Calculated properties

Within PBE, orthorhombic FePd2Pt (space group Fmmm) is found to have a mean nearest-neighbour (NN) distance of platinum for a coordination number of 12 of 2.750 Å. monoclinic BaSrGa8 (space group C2/m) was studied in PBE, where its mean nearest-neighbour (NN) distance of gallium for a coordination number of 4 equals 2.677 Å. Within PBEsol, the (010) facet of monoclinic Ge2STe (space group Cm) (film 8.0 angstroms in thickness) is found to have a surface energy γ of 0.30 J m⁻². Within LDA, a Cl-on-C substitution (Cl(C)) in rhombohedral Zr5C2N3 (space group R-3m) (substitution level 1/8) is found to have a density of electronic states g(E) within roughly 0.4 eV on either side of the Fermi level of 0.290 states/eV per atom. Within PBE, the (010) facet of monoclinic NbVO5 (space group Cm) (film 5.5 angstroms in thickness) is found to have an electron affinity (EA) of 4.87 eV. The (100) facet of orthorhombic MgSiN2 (film 10.6 angstroms in thickness) was studied in PBE, where its electron affinity (EA) equals 2.64 eV. A 2D sheet of BiSb3Te4Se2 was studied in LDA (remark: doubtful), where its IP equals 5.38 eV. Within r²SCAN, the (11-20) facet of wurtzite InAs (film 8.6 angstroms in thickness) is found to have a calculated Eg^dir of 1.396 eV. Experimentally, InAs (wurtzite, P63mc) has a band gap of 0.44 eV (nanostructure, 300 K, polarized photocurrent spectroscopy). Within PBE, a neutral F vacancy (3-fold site) in MgF2 (space group Imma) (24-atom cell) is found to have a total magnetization of the cell of 1 μ_B and a largest atomic spin magnetic moment of 0.035 μ_B. monoclinic HfZrS2TeSe (space group Pm) was studied in PBE+D3(BJ), where its lattice constant a equals 6.422 Å, its unit cell dimension b equals 3.712 Å and its lattice parameter c equals 12.46 Å. The (11-20) facet of trigonal In2AlSb3 (space group P3m1) (film 4.5 angstroms in thickness) was studied in PBEsol, where its IP equals 4.94 eV. orthorhombic Mg3HgS2Se2 (space group Pmm2) was studied in r2SCAN+D4, where its calculated largest spacing between adjacent energy levels near the Fermi level equals 1.717 eV and its calculated energy gap between occupied and unoccupied states equals 1.717 eV. The (11-20) facet of wurtzite GaP (film 5.7 angstroms in thickness) was studied in rSCAN, where its IP equals 5.97 eV. As measured, GaP (F-43m) has an ionisation energy of 6.01 eV. Within rev-vdW-DF2, the (110) facet of tetragonal Sn3Si (space group I-42d) (film 8.4 angstroms in thickness) (remark: doubtful: it includes the strain energy of another functional's geometry) is found to have a surface energy γ of 0.62 J m⁻². Within SevenNet-0 (machine-learned potential), the (0001) facet of hexagonal ReRu3 (space group P6_3/mmc) (film 6.5 angstroms in thickness) is found to have a surface energy γ of 2.65 J m⁻². Within HSE06@PBE, a neutral H interstitial (H(i)) in tetragonal Ba2F2BrCl (space group P4mm) (24-atom host supercell) is found to have a calculated energy gap between occupied and unoccupied states of 2.954 eV, a total magnetization of the cell of 1 μ_B and a largest atomic spin magnetic moment of 0.220 μ_B. Within SevenNet-l3i5 (machine-learned potential), GaAlN2 (space group P3m1) is found to have a formation enthalpy of -0.98 eV per atom. Within PET-OMAD-S (machine-learned potential), hexagonal W3AlC2 (space group P6_3/mmc) is found to have an elastic constant C44 of 121.4 GPa. The (110) facet of diamond cubic Si (3.8 Å layer with hydrogen surface passivation) was studied in PBEsol, where its calculated Eg^dir equals 2.050 eV. In experiments on bulk Si (Fd-3m), the smallest direct gap is 3.4 eV (298 K, at Γ). Within SevenNet-0 (machine-learned potential), Lu2TaNbO8 (space group P2) (remark: doubtful: it relaxed to a cell whose proportions differ from the given one's by over 8%) is found to have a formation enthalpy of -3.24 eV per atom. An Al-on-Ge substitution (Al(Ge)) in a sheet of GeTiO3 (substitution level 1/6) was studied in PBEsol, where its substitutional energy equals -2.14 eV. The (11-20) facet of δ-WN (film 10.0 angstroms in thickness) was studied in LDA, where its density of electronic states g(E) within roughly 0.2 eV on either side of the Fermi level equals 0.463 states/eV per atom. A Cd-on-In substitution (Cd(In)) in trigonal InAlBAs3 (space group P3m1) (substitution level 1/4) was studied in rev-vdW-DF2, where its density of electronic states g(E) within roughly 0.4 eV on either side of the Fermi level equals 0.108 states/eV per atom. Within WC, the (11-20) surface of Li2CdZnP2 (space group R3m) (6.3 Å film) is found to have a surface energy γ of 0.74 J m⁻².